[r2SCAN+D3(BJ)] C6Cl6 (hexachlorobenzene) [P21/c]: volume per atom = 18.3 Å3/atom
[r²SCAN] KTlI2 (potassium thallium iodide) [R-3m]: volume per atom = 44.4 Å3/atom
[r2SCAN+D3(BJ)-ATM] C8H8N4O2 [P21/c], at 1 GPa: volume per atom = 8.3 Å3/atom [measured: C8H8N4O2 (P21/c) at ambient pressure: volume = 8.95 Å³/atom (100 K, diffraction)]
[PET-OMat-S (machine-learned potential)] In2Ga3Al3Sb8 (indium gallium aluminum antimonide) [P3m1]: volume per atom = 31.7 Å3/atom
[WC] Pt3Te2 (platinum telluride) [R32], +1.5% biaxial strain in the (11-20) plane: volume per atom = 21.4 Å3/atom
[HISS] Nb-Cd compound Nb8Cd [I4/mmm]: volume per atom = 18.2 Å3/atom
[r²SCAN] ZrNiCuSi2 (zirconium nickel copper silicide) [I-4m2]: volume per atom = 13.9 Å3/atom
[HSE] SrMg3PbN4 (strontium magnesium lead nitride) [P-1], P1 order with 27% unlike pairs: volume per atom = 14.5 Å3/atom
[r2SCAN+SOC] Ti2S [P63/mmc]: volume per atom = 16.1 Å3/atom [measured: Ti2S (Pnnm): volume = 14.72 Å³/atom (diffraction)]
[r²SCAN] 15R-zinc sulfide [R3m], +3% biaxial strain in the (0001) plane: volume per atom = 20.4 Å3/atom [measured: unstrained ZnS (15-layer polytype, R3m): volume = 19.85 Å³/atom (diffraction)]
[GGA-PBEsol] Cr4SnS8 (chromium tin sulfide) [F-43m], spins parallel: volume per atom = 19.2 Å3/atom
[GGA-PBEsol] Sc-Rh-Ni-Zn compound Sc4RhNi2Zn [R-3m]: volume per atom = 16.2 Å3/atom
[r²SCAN] scheelite gadolinium arsenate: volume per atom = 12.1 Å3/atom
[rVV10] C14H8Fe2N6O4S4 [P-1], at 8 GPa: volume per atom = 9.8 Å3/atom [measured: C14H8Fe2N6O4S4 (P-1) at ambient pressure: volume = 12.81 Å³/atom (273 K, diffraction)]
[HSE06+D3] AsS2 [C2/m]: volume per atom = 23.5 Å3/atom
[SevenNet-0 (machine-learned potential)] Sr2In2S5 (strontium indium sulfide) [Ima2]: volume per atom = 26.7 Å3/atom
[PET-OMat-S (machine-learned potential)] Hf-Co-Sn compound HfCo2Sn [P42/mmc]: volume per atom = 15.6 Å3/atom [measured: HfCo2Sn (Fm-3m): volume = 15.03 Å³/atom (diffraction)]
[PET-OMat-S (machine-learned potential)] RuTi2O6 (ruthenium titanium oxide) [P312], +0.75% biaxial strain in the (0001) plane: volume per atom = 10.6 Å3/atom
[GGA-PBEsol] HfZrTaO6 (hafnium zirconium tantalum oxide) [Cmmm]: volume per atom = 10.5 Å3/atom
[MACE-MPA-0 (machine-learned potential)] VCrPt6 [P4/mmm], +0.75% biaxial strain in the (001) plane: volume per atom = 15.2 Å3/atom
[LAK] Ce2HfO6 (cerium hafnium oxide) [P-3m1], -3% uniaxial strain along [0001]: volume per atom = 12.7 Å3/atom
[vdW-DF] Rb2ZrClBr5 [I4mm]: volume per atom = 36.5 Å3/atom
[PET-OMat-S (machine-learned potential)] Y3Ni3Cd2N2 [R-3m]: volume per atom = 16.9 Å3/atom
[GGA-PBEsol] CdS (cadmium sulfide) [R3m], -3% uniaxial strain along [1-100]: volume per atom = 24.6 Å3/atom [measured: unstrained CdS (F-43m): volume = 24.81 Å³/atom (diffraction)]
[PET-OMAD-S (machine-learned potential)] CaMg2S3 (calcium magnesium sulfide) [C2/c]: volume per atom = 19.1 Å3/atom
[vdW-DF3-opt1] H8P2ClF [F-43m]: volume per atom = 10.6 Å3/atom
[r²SCAN] Bi2WO6 (bismuth tungstate) [Aea2], -4.5% biaxial strain in the (001) plane: volume per atom = 13.0 Å3/atom [measured: unstrained Bi2WO6 (Pca21): volume = 13.55 Å³/atom (diffraction)]
[r²SCAN] ZrSi2-type hafnium digermanide: volume per atom = 17.7 Å3/atom [measured: volume = 18.03 Å³/atom (diffraction)]
[r2SCAN+SOC] bcc antimony, at 4 GPa: volume per atom = 25.5 Å3/atom [measured: Sb (R-3m) at ambient pressure: volume = 30.21 Å³/atom (299 K, diffraction)]
[r2SCAN+rVV10] TaCoS5 (tantalum cobalt sulfide) [Cmcm]: volume per atom = 18.0 Å3/atom
[r²SCAN] Hf2ZrNbO8 (hafnium zirconium niobium oxide) [C2/m]: volume per atom = 12.4 Å3/atom
[r2SCAN-L] SnHgSe2 (tin mercury selenide) [Cm]: volume per atom = 30.4 Å3/atom